orthorhombic LuScSe<sub>2</sub>BrCl (space group Pmm2, orthorhombic) by DD-RSH-CAM => theoretical E<sub>g</sub> (direct) 3.410 eV
CrWSi4 (space group F222) by PBEsol => D(E) averaged from about 0.4 eV below to about 0.4 eV above E<sub>F</sub> 0.308 states/eV per atom, ω<sub>max</sub>(Γ) of the simulation cell 472.4 cm-1
trigonal cesium sodium iridium chloride (Cs<sub>2</sub>NaIrCl<sub>6</sub>) (space group P-3m1, trigonal) by r2SCAN => ΔE<sub>f</sub> -1.68 eV atom⁻¹
monoclinic cesium rubidium aluminum sulfide (CsRbAl<sub>2</sub>S<sub>4</sub>) (space group C2, monoclinic) by PBEsol => one-third of the trace of the high-frequency dielectric tensor 3.584, n<sub>avg</sub> (long-wavelength limit, mean over directions) 1.893
orthorhombic potassium gold arsenide (K<sub>2</sub>AuAs) (space group Cmcm, orthorhombic) by WC => theoretical E<sub>g</sub> (direct) 0.998 eV
tetragonal Ni-Cu-Zn-Al compound NiCuZnAl (space group P4mm, tetragonal) by PBEsol => atomic volume 12.1 Å³ per atom
tetragonal Ti-Pt-Li compound Ti<sub>4</sub>PtLi (space group P4/mmm, tetragonal) by r2SCAN+SOC => D(E) averaged from about 0.2 eV below to about 0.2 eV above E<sub>F</sub> 0.543 states/eV per atom
CdMnCr4Se8 (space group F-43m) by r2SCAN => lowest q = 0 optical phonon frequency ν<sub>opt</sub> (minus sign if imaginary) 82.09 cm-1
trigonal lead cadmium sulfide (Pb<sub>5</sub>CdS<sub>6</sub>) (space group P-3m1, trigonal) by PBEsol => atomic volume 24.6 Å³ per atom
ZrTi2InB (space group P4/mmm) by PET-OMat-S (machine-learned potential) => ΔE<sub>f</sub> -0.39 eV atom⁻¹
tetragonal Re-In-Al compound ReInAl<sub>2</sub> (space group I4/mmm, tetragonal) by r2SCAN (remark: without LO-TO splitting) => highest Γ-point phonon frequency 316 cm-1
rhombohedral Eu<sub>4</sub>CdSTe<sub>4</sub> (space group R3m, rhombohedral) by PET-OMat-S (machine-learned potential) => elastic stiffness c44 21.56 GPa, ν (Hill average) 0.288, polycrystalline longitudinal sound velocity 3.117 km s⁻¹, v<sub>t</sub> (polycrystal) 1.700 km s⁻¹, Debye temperature derived from elastic moduli 177.8 K
8H-SiC (space group P63mc), +1% biaxial strain in the (0001) plane by PBEsol => total energy per atom referenced to zero strain 3.711 meV/atom, avg. in-plane stress (+ = tension) 5.710 GPa
GdScO3 (space group Pnma), -3% uniaxial strain along [001], other dimensions held by PBEsol => mean distance to the closest neighbouring atom 2.093 Å, min. Gd–1NN distance 2.219 Å, distance from Gd to its farthest first-shell neighbor 2.819 Å
Ti3Ir2AgGaAl2 (space group Amm2) by PBEsol => D(E) averaged from about 0.2 eV below to about 0.2 eV above E<sub>F</sub> 0.488 states/eV per atom, G<sub>H</sub> 85.26 GPa, polycrystalline Young's modulus (Hill) 219.6 GPa, ν (Hill average) 0.288, polycrystalline longitudinal sound velocity 5.570 km s⁻¹, v<sub>t</sub> (polycrystal) 3.040 km s⁻¹
orthorhombic indium gallium aluminum arsenide (InGa<sub>3</sub>Al<sub>2</sub>As<sub>6</sub>) (space group Pmm2, orthorhombic) by r2SCAN => crystallographic density D<sub>x</sub> 4.835 g cm⁻³, mean distance to the closest neighbouring atom 2.468 Å, unit-cell edge length a 4.058 Å, unit cell dimension b 12.20 Å, c 5.743 Å, mean bond length between the As site and its 4 nearest neighbours 2.488 Å
rhombohedral lanthanum aluminum silver sulfide (LaAl<sub>4</sub>AgS<sub>8</sub>) (space group R3m, rhombohedral) by LC-ωPBE => theoretical band-gap energy 7.46 eV
ZrSi2 (space group Cmcm) by r2SCAN => unit-cell edge length a 3.688 Å, unit cell dimension b 14.86 Å, c 3.666 Å, crystallographic density D<sub>x</sub> 4.870 g cm⁻³, mean distance to the closest neighbouring atom 2.571 Å, min. Si–1NN distance 2.391 Å [experimental value: a = 3.697, b = 14.74, c = 3.666 Å (powder, Debye-Scherrer X-ray diffraction, on the paper's own axes), density = 4880 kg/m³, or 4.88 g/cm³ (orthorhombic)]
tetragonal calcium cadmium tin nitride (Ca<sub>2</sub>CdSnN) (space group P4/mmm, tetragonal) by r2SCAN => D(E) averaged from about 0.2 eV below to about 0.2 eV above E<sub>F</sub> 0.546 states/eV per atom, free-carrier plasma energy averaged over all directions 4.552 eV, basal-plane Drude plasma energy ħω_p 4.564 eV, c-axis Drude plasma frequency 4.529 eV, direction-averaged ρλ 13.55 10⁻¹⁶ Ω m², in-plane ρλ product 13.97 10⁻¹⁶ Ω m²
NbVW2 (space group P4/mmm) by LDA => atomic volume 15.0 Å³ per atom
orthorhombic MgHg<sub>4</sub>STe<sub>4</sub> (space group Imm2, orthorhombic), -1% uniaxial strain along [001] by N12 (remark: without LO-TO splitting) => highest Γ-point phonon frequency 291 cm-1
monoclinic Au<sub>2</sub>CdSiSeS<sub>2</sub>Te (space group Cm, monoclinic) by LDA (remark: doubtful: it relaxed to a cell whose proportions differ from the given one's by over 8%) => ΔE<sub>f</sub> -0.24 eV atom⁻¹
orthorhombic RbH<sub>2</sub>I (space group Pmmn, orthorhombic) by HISS => theoretical E<sub>g</sub> (direct) 5.658 eV
monoclinic magnesium cadmium mercury selenide (Mg<sub>2</sub>CdHgSe<sub>4</sub>) (space group Pm, monoclinic), +0.5% biaxial strain in the (100) plane by r2SCAN (remark: without LO-TO splitting) => highest Γ-point phonon frequency 294 cm-1
tetragonal Nb-Pd-Zn compound NbPd<sub>2</sub>Zn<sub>3</sub> (space group P4mm, tetragonal) by LDA (VWN) => D(E) averaged from about 0.2 eV below to about 0.2 eV above E<sub>F</sub> 0.499 states/eV per atom
wurtzite AlSb, +1.5% biaxial strain in the (0001) plane by rSCAN => atomic volume 30.1 Å³ per atom [experimental value: unstrained AlSb (F-43m): volume = 28.86 Å³/atom (diffraction)]
tetragonal Hg<sub>4</sub>SSe<sub>2</sub>Te (space group I-42m, tetragonal) by HLE17 => theoretical band-gap energy 0.00 eV
cubic Ir-In compound Ir<sub>7</sub>In (space group Fm-3m, cubic) by rVV10 => ΔE<sub>f</sub> 0.04 eV atom⁻¹
trigonal Pt<sub>3</sub>SSe<sub>3</sub>Te<sub>2</sub> (space group P3m1, trigonal) by LDA (remark: doubtful: it relaxed to a cell whose proportions differ from the given one's by over 8%) => atomic volume 20.4 Å³ per atom
rhombohedral indium aluminum nitride (InAlN<sub>2</sub>) (space group R3m, rhombohedral), -1.5% biaxial strain in the (10-10) plane by GW (G₀W₀@PBE) => theoretical band-gap energy 1.80 eV [experimental value: Al0.5In0.5N (alloy, wurtzite, P63mc): optical gap = 2.56 eV (film, sputtered on sapphire, degenerate n-type 10^20-10^21 cm-3, Burstein-Moss shifted)]
monoclinic BaCaAg<sub>2</sub>AsP (space group C2/m, monoclinic) by HSE06 => theoretical band-gap energy 0.62 eV
BiInSb2S6 (space group Cm), at 2 GPa by HSE06+D3(BJ) => theoretical E<sub>g</sub> (direct) 1.373 eV